DFT results

| crystal | symmetry | system | method | remark | result | expt. |
|---|---|---|---|---|---|---|
| orthorhombic Fe$_2$TlTe$_3$ | Cmcm, no. 63 | - | MACE-MPA-0 (machine-learned potential) | - | volume 28.3 Å³/atom | - |
| K2NaLaF6 | P4/mbm | - | MS1 | - | energy relative to the I4/m order 34.86 meV/atom | - |
| monoclinic NbSBr$_2$ | C2, no. 5 | - | r²SCAN+D3(BJ) | - | calculated smallest direct gap 1.100 eV | - |
| delafossite CuInO2 | R-3m | +4.5% shear strain between [1-100] and [11-20] | HISS | doubtful | hole mass (harmonic mean over directions) 1.990 m_e | - |
| trigonal TiCo$_2$NiSi$_5$ | P3m1, no. 156 | - | PBEsol | - | volume 13.1 Å³/atom | - |
| rhombohedral ZnTiO$_3$ (zinc metatitanate) | R-3, no. 148 | ordered, space group R-3, 38% unlike pairs | r²SCAN | - | energy relative to the R-3 order with 25% unlike pairs 31.07 meV/atom | - |
| trigonal Fe$_3$Co$_2$ | P-3m1, no. 164 | under biaxial strain of -1.5% in the (0001) plane | PET-OMat-S (machine-learned potential) | - | volume 12.5 Å³/atom | - |
| monoclinic Sn$_2$Cd$_3$Se$_2$Te$_3$ | C2/m, no. 12 | using the Sn$_2$Ge$_3$Se$_2$Te$_3$ cell parameters | r²SCAN | - | mean distance to the nearest neighbour 2.917 Å; mean distance from the Cd site to its 6 nearest neighbours 2.978 Å | - |
| cubic Ga$_4$As$_3$P | P-43m, no. 215 | - | HSE06 | - | calculated band gap 1.65 eV | Ga4As3P (alloy, F-43m): band gap 1.72 eV (film, photoluminescence) |
| Sr2SnO4 | Fddd | - | PBEsol | - | median energy of the optical transitions 8.139 eV | - |
| rhombohedral Mg$_2$PdCu$_3$ | R-3m, no. 166 | - | PET-OMat-S (machine-learned potential) | - | shear modulus (Hill average) 38.91 GPa; Young's modulus (Hill average) 103.2 GPa; elastic constant C11 157.8 GPa; elastic constant C12 68.62 GPa; elastic constant C13 69.18 GPa; elastic constant C33 158.4 GPa | - |
| EuPt4Ag | F-43m | - | PBEsol | not the ground state | density 16.27 g/cm³; mean distance to the nearest neighbour 2.806 Å; lattice constant a 7.517 Å; mean distance from the Eu site to its 16 nearest neighbours 3.152 Å | - |
| rhombohedral BeMg$_3$S$_2$Se$_2$ | R3m, no. 160 | - | PET-OMAD-S (machine-learned potential) | - | formation energy -1.12 eV/atom | - |
| A15 V$_3$Sn | - | - | PBEsol | - | calculated band gap 0.00 eV | band gap 0 eV (a metal, no gap) |
| K2TaCl6 | Fm-3m | +1% biaxial strain in the (110) plane | r²SCAN | - | volume 27.1 Å³/atom | unstrained K2TaCl6 (Fm-3m): volume 27.72 Å³/atom (293 K, diffraction) |
| trigonal Pb$_3$SrTa$_2$O$_9$ | P-3m1, no. 164 | - | WC | - | calculated band gap 2.61 eV | - |
| trigonal RhAgNiAl$_5$ | P3m1, no. 156 | - | r²SCAN | - | density 5.564 g/cm³; mean distance to the nearest neighbour 2.489 Å; lattice constant a 4.196 Å; lattice constant c 7.914 Å; mean distance from the Ni site to its 14 nearest neighbours 2.774 Å | - |
| rhombohedral ZnSe (zinc monoselenide) | R-3m, no. 166 | - | rMS-RPBEl | - | calculated smallest direct gap 2.020 eV | ZnSe (zincblende, F-43m): band gap 2.7 eV (298 K) |
| ZnTaNi2 | P4/mmm | - | PBEsol | - | bulk modulus 194 GPa | - |
| tetragonal CaAg$_2$Si$_2$ | I4/mmm, no. 139 | under biaxial strain of +2.4% in the (100) plane | vdW-DF-C09 | - | volume 19.4 Å³/atom | - |
| tetragonal RuNi$_3$Al$_4$ | P4/mmm, no. 123 | - | MACE-MPA-0 (machine-learned potential) | - | formation energy -0.68 eV/atom | - |
| B2 ruthenium monosilicide | - | - | r²SCAN | - | density of states within about 0.2 eV of the Fermi level 0.111 states/eV per atom; energy relative to the P4/nmm structure -162.9 meV/atom | - |
| monoclinic tetrabromomethane | - | 6 GPa | PET-OMAD-S+D3(BJ) (machine-learned potential) | - | volume 21.0 Å³/atom | CBr4 (C2/c) at ambient pressure: volume 31.88 Å³/atom (diffraction) |
| rhombohedral In$_2$Al$_5$As$_4$P$_3$ | R3m, no. 160 | - | PBEsol | - | hole mass (harmonic mean over directions) 0.255 m_e | - |